Computed values

GaAl2N3 [No. 44], at 9 GPa by r2SCAN meta-GGA (remark: without LO-TO splitting) -> ω_max(Γ) 777 cm-1
Ti2MoRu [No. 123] by HSE06 hybrid DFT (remark: without LO-TO splitting) -> ω_max(Γ) 342 cm-1
ScIn2AlN4 [Cmmm], at 3 GPa by r2SCAN meta-GGA (remark: without LO-TO splitting) -> ω_max(Γ) 681 cm-1
AuSbAs [No. 156] by SevenNet-l3i5 (machine-learned potential) (remark: without LO-TO splitting) -> ω_max(Γ) 132 cm-1
ZnSe (zinc selenide) [No. 156] by CHGNet 0.3.0+D3(BJ) (machine-learned potential) (remark: without LO-TO splitting) -> ω_max(Γ) 205 cm-1 [measured: ZnSe (zinc blende, F-43m): highest zone-centre phonon 205 cm⁻¹ (powder, 300 K, Raman scattering)]
ICl (iodine monochloride) [No. 14] by HSE06+D3(BJ) (remark: without LO-TO splitting) -> ω_max(Γ) 354 cm-1
SiGe7 [No. 115], [110] axis strained uniaxially by -1% by DFT-LDA (remark: without LO-TO splitting) -> ω_max(Γ) 396 cm-1
SrCuO6I [No. 149], [1-100] axis strained uniaxially by +0.75% by SevenNet-0+D3(BJ) (machine-learned potential) (remark: without LO-TO splitting) -> ω_max(Γ) 639 cm-1
hcp aluminum [No. 194], [0001] axis strained uniaxially by -0.8% by vdW-DF3-opt1 (remark: without LO-TO splitting) -> ω_max(Γ) 312 cm-1
AgTaCl6 [R-3], at 1 GPa by PET-OMAD-S (machine-learned potential) (remark: without LO-TO splitting) -> ω_max(Γ) 371 cm-1
C40 vanadium disilicide by PET-OMat-S (machine-learned potential) (remark: without LO-TO splitting) -> ω_max(Γ) 423 cm-1
NaSnCl3 (sodium tin trichloride) [No. 36] by rVV10 (remark: without LO-TO splitting) -> ω_max(Γ) 237 cm-1